First-principles data

## monoclinic ordered AgTe0.5S1.5 (Cc)
r2SCAN results
atomic volume: 23.7 Å³ per atom
measured: volume 22.90 Å³/atom (diffraction)

## orthorhombic PtSr2As2 (Immm)
r2SCAN results
atomic volume: 24.9 Å³ per atom

## orthorhombic Ga2Au2Mg (Pmmn)
r²SCAN+rVV10 results
atomic volume: 18.1 Å³ per atom

## cubic ordered Zr0.5Ti0.5F3 (Fm-3m)
r²SCAN+U results
atomic volume: 17.6 Å³ per atom
measured: volume 17.29 Å³/atom (diffraction)

## monoclinic Os2Mg3P2 (C2/m)
r2SCAN results
atomic volume: 16.6 Å³ per atom

## tetragonal Au2CdO4 (I4_1/amd)
r²SCAN+U results
atomic volume: 15.7 Å³ per atom

## 1T-RhTe2 (P-3m1)
r²SCAN+D4 results
atomic volume: 24.1 Å³ per atom
measured: RhTe2 (Pa-3): volume 22.27 Å³/atom (diffraction)

## Sr2Zr7O16 (R-3)
PBE0 results
atomic volume: 12.7 Å³ per atom